Simulation summary

Compound; Symmetry; Case; Method; Remark; Theoretical band gap [eV]; observed
Ca3Sn2PbTe6; C2/m; biaxial ε_∥ = -0.5%, (001) plane; DD-r²SCANH+SOC; -; 0.17; -
TiMoCN; Pmm2; -; HISS; -; 0.00; -
CaF2-type PtAl2; -; under uniaxial strain of -3.6% in the [001] direction, other dimensions fixed; r²SCAN; -; 0.00; unstrained PtAl2 (Fm-3m): band gap = 0 eV (a metal, no gap)
CuAlSe2; P4_2/m; biaxial ε_∥ = +2.25%, (001) plane; HSE; -; 3.82; unstrained CuAlSe2 (chalcopyrite, I-42d): band gap = 2.7 eV (298 K)
FeCo2Ni5; P2/m; -; HSE; -; 0.00; -
Pt3SSe2Te3; P3m1; +2% [1-100] uniaxial strain; HSE06+D3(BJ); -; 0.00; -
CaMg2NSb; P4/mmm; -; GGA-PBEsol; doubtful: the gap is so narrow that the bands may be crossed or inverted; 0.08; -
AcLaTl2Se2S2; P2/m; -; PBEsol+SOC; -; 1.78; -
Cu2CdPbS2Te2; Fmm2; under 2 GPa pressure; HSE; -; 0.00; -
ordered Sn0.5Ge0.5O2; Cmmm; -; GW (G0W0 from HSE06); -; 3.67; -
LaAuO2; R-3m; under 4 GPa pressure; HSE; -; 3.69; -
CsCN; Pmmn; -; N12; -; 5.27; -
Ta2Se; P4/nmm; under uniaxial strain of -2.4% in the [110] direction, other dimensions fixed; HSE06+D3(BJ); -; 0.00; unstrained Ta2Se (P4/nmm): band gap = 0 eV (a metal, no gap)
Mo2Si3C5; R3m; -1% [0001] uniaxial strain; optB88-vdW; -; 0.00; -
In3Al3P5Sb; P3m1; -; HSE03; doubtful: the gap is so narrow that the bands may be crossed or inverted; 0.10; -
Zr2SiP3; P-4m2; -; rev-vdW-DF2; -; 0.00; -